DFT results

Q: What does PBEsol give for ordered Sc0.75Al0.25N [Pm] (at the lattice parameters of In3AlN4)?
A: The shear modulus (Hill average) is 56.76 GPa, the Young's modulus (Hill average) is 146.7 GPa, the Poisson's ratio (Hill average) is 0.293, the longitudinal speed of sound in a polycrystal is 7.767 km/s and the transverse speed of sound in a polycrystal is 4.205 km/s.

Task: estimate the GFN1-xTB (tight binding) result for diamond cubic Si.
Answer: shear modulus (Hill average) 47.10 GPa, Young's modulus (Hill average) 119.0 GPa, elastic constant C11 129.4 GPa, elastic constant C12 61.32 GPa, elastic constant C44 58.52 GPa and Poisson's ratio (Hill average) 0.264
In the lab, it shows a shear modulus of 66.2 GPa, a Young's modulus of 179 GPa (diamond cubic, 298 K), a C11 of 165 GPa (diamond, Brillouin scattering of the LA mode), a C12 of 64 GPa (cubic, single crystal, 298 K), a C44 of 79 GPa (diamond, single crystal, 298 K, p-type, 160 ohm cm, Debye-Sears effect) and a Poisson's ratio of 0.28 (cubic).

Q: What does PET-OMAD-S (machine-learned potential) give for wurtzite BP?
A: The shear modulus (Hill average) is 137.6 GPa, the Young's modulus (Hill average) is 321.9 GPa, the elastic constant C11 is 359.8 GPa, the elastic constant C12 is 80.85 GPa, the elastic constant C13 is 42.24 GPa and the elastic constant C33 is 412.0 GPa.
When BP (F-43m) is measured, the shear modulus is 136 GPa and the Young's modulus is 324 GPa.

Q: What does r2SCAN give for cubic K2ReBr6 (remark: not the ground state)?
A: The shear modulus (Hill average) is 7.89 GPa, the Young's modulus (Hill average) is 20.21 GPa, the elastic constant C11 is 22.90 GPa, the elastic constant C12 is 11.67 GPa, the elastic constant C44 is 9.90 GPa and the largest spin moment on one atom is 2.516 μB.

Task: estimate the PBE result for In2GaP3 [P3m1] (at the lattice parameters of In2GaAs3) (remark: doubtful).
Answer: shear modulus (Hill average) 28.37 GPa, Young's modulus (Hill average) 66.69 GPa, elastic constant C11 72.83 GPa, elastic constant C12 19.35 GPa, elastic constant C13 9.24 GPa and elastic constant C33 86.64 GPa

Q: What does r2SCAN give for GaBSb2 [P-4m2]?
A: The shear modulus (Hill average) is 49.99 GPa, the Young's modulus (Hill average) is 121.9 GPa, the elastic constant C11 is 142.4 GPa, the elastic constant C12 is 24.46 GPa, the elastic constant C13 is 45.97 GPa and the elastic constant C33 is 133.5 GPa.

Task: estimate the SevenNet-0 (machine-learned potential) result for Ge7C [P3m1] (remark: doubtful: it relaxed to a cell whose proportions differ from the given one's by over 8%).
Answer: shear modulus (Hill average) 19.13 GPa, Young's modulus (Hill average) 52.01 GPa, elastic constant C11 75.97 GPa, elastic constant C12 50.21 GPa, elastic constant C13 46.54 GPa and elastic constant C33 128.9 GPa

Q: What does PET-OMat-S (machine-learned potential) give for Sc2InAl2N5 [R3m] (R3m order with 12% unlike pairs)?
A: The shear modulus (Hill average) is 121.9 GPa, the Young's modulus (Hill average) is 304.1 GPa, the highest zone-centre vibration of the computed cell is 697.9 cm⁻¹, the energy relative to the R-3m order with 0% unlike pairs is -8.574 meV/atom, the Poisson's ratio (Hill average) is 0.248 and the longitudinal speed of sound in a polycrystal is 8.395 km/s.